Calculated properties

* orthorhombic Zr2AgSi (space group Cmcm): r2SCAN volume 19 A^3/atom
* monoclinic InAlBi2 (space group P2/m): r2SCAN+rVV10 modulus of rigidity 17 GPa, Young's modulus E 43 GPa
* cubic Cu20Be6Si (space group Fm-3m): r2SCAN magnetization M 0.0 μB/atom
* InNb3O6 (space group P-1): r2SCAN magnetization M 0.0 μB/atom
* tetragonal Ti3InBi (space group P4/nmm): r2SCAN+rVV10 largest atom-resolved magnetic moment 0.73 Bohr magnetons, Js 0.00 T, absolute spin polarisation at the Fermi level 0.00 %, lowest energy among non-FM spin configurations, referenced to FM -17.5 meV per magnetic atom
* tetragonal AuCrF3 (space group P4/nmm): r2SCAN+U volume 14 A^3/atom
* triclinic Ga2Ge3Bi5 (space group P1): r2SCAN+rVV10 enthalpy of formation 0.0 eV/atom
* monoclinic CrVTe4 (space group P2/m): r2SCAN+rVV10 enthalpy of formation -0.4 eV/atom
* tetragonal Eu2Y2Se5 (space group I4/mmm): r2SCAN (remark: the magnetic order is undecided) magnetization M 1.5 μB/atom
* HfTi2O (space group Cmmm), (130) surface: r2SCAN electron work function 4.4 eV
* cubic VPd6Ag(311) slab (space group Fm-3m): r2SCAN E_surf 1.6 J m⁻²
* triclinic Fe2ScSbS5 (space group P-1): r2SCAN+rVV10 volume 22 A^3/atom
* monoclinic Cu3NiO5 (space group C2/c): r2SCAN+U magnetization M 0.1 μB/atom
* γ-Sb2O3: diffusion Monte Carlo on cohesion (with LDA's fixed nodes, against r2SCAN) cohesive energy correction ΔE_coh from diffusion quantum Monte Carlo 0.01 eV/atom
* tetragonal Mn2Ag (space group I4/mmm): r2SCAN magnetization M 0.0 μB/atom
* cubic CsCuF2 (space group Pa-3): r2SCAN+U density 3.90 g/cm^3
* trigonal MgBe8C3N2(01-13) slab (space group P-3m1): r2SCAN E_surf 1.7 J m⁻²
* triclinic Co2MnSiO6 (space group P-1): r2SCAN+U volume 11 A^3/atom
* orthorhombic BaNiInO4 (space group Pnma): r2SCAN+U magnetization M 0.0 μB/atom
* orthorhombic Fe2ZrS7 (space group Pmn2_1): PET-MAD, harmonic, on a structure that the potential relaxed and DFT didn't lowest zone-center optical phonon frequency (MLIP, imaginary shown as negative) 35 cm^-1, maximum phonon frequency at Γ from a machine-learned interatomic potential (no NAC) 529 cm^-1, lowest vibrational wavenumber among modes that double the unit cell (machine-learned force field, negative when imaginary) -10 cm^-1, phonon ω_max (MLIP) 532 cm^-1
* trigonal In2Ge3Sb2 (space group P3): r2SCAN+rVV10 volume 30 A^3/atom
* monoclinic PdS2 (space group C2/m), spin-paired calculation: r2SCAN+rVV10 calculated E_gap 0.0 eV [measured: PdS2 (Pbca): band gap = 0.7 eV]
* tetragonal ScMg2Si2 (space group P4_2/mnm): r2SCAN magnetization M 0.0 μB/atom
* orthorhombic Ni2Al2O5 (space group Pmma): PET-OMat, harmonic, on a structure that the potential relaxed and DFT didn't lowest zone-center optical phonon frequency (MLIP, imaginary shown as negative) 37 cm^-1, maximum phonon frequency at Γ from a machine-learned interatomic potential (no NAC) 804 cm^-1, lowest vibrational wavenumber among modes that double the unit cell (machine-learned force field, negative when imaginary) 19 cm^-1, most negative phonon frequency (MLIP, 0 if no imaginary modes) 0 cm^-1, phonon ω_max (MLIP) 855 cm^-1, mean phonon frequency ⟨ω⟩ (MLIP) 402 cm^-1
* monoclinic AgZn2(PO4)2 (space group P2_1/c): r2SCAN bulk elastic modulus 93 GPa
* nevskite (BiSe) (space group P-3m1): r2SCAN+D4 density 7.88 g/cm^3, ΔE vs. competing phases 5 meV/atom, Fermi-level density of states 0.06 per eV per atom [measured: density = 7.98 g/cm³]
* L21 Ni2VGa(331) slab, spin-paired calculation: r2SCAN E_surf 2.1 J m⁻²
* trigonal K2NaLiNb4O8 (space group P-3m1): r2SCAN+rVV10 enthalpy of formation -2.5 eV/atom
* monoclinic Cu3MoO3 (space group P2_1/m): r2SCAN volume 12 A^3/atom
* monoclinic Fe2Ti2O7 (space group C2/c): r2SCAN+U density 4.72 g/cm^3
* MnCrTa2N2 (space group P4mm): PBEsol volume 11 A^3/atom
* rhombohedral AlVO3 (space group R-3): r2SCAN+U density 4.48 g/cm^3, ΔE vs. competing phases 24 meV/atom